| crystal | space group | functional | bulk modulus B [GPa] | experimental value |
|---|---|---|---|---|
| CoNi3Ge2Si2 | No. 6 | PET-OMat-S (machine-learned potential) | 157 | - |
| spinel CdCr2Se4 | - | DFT-PBEsol | 76 | bulk modulus = 81 GPa (powder, 300 K, synchrotron XRD in helium) |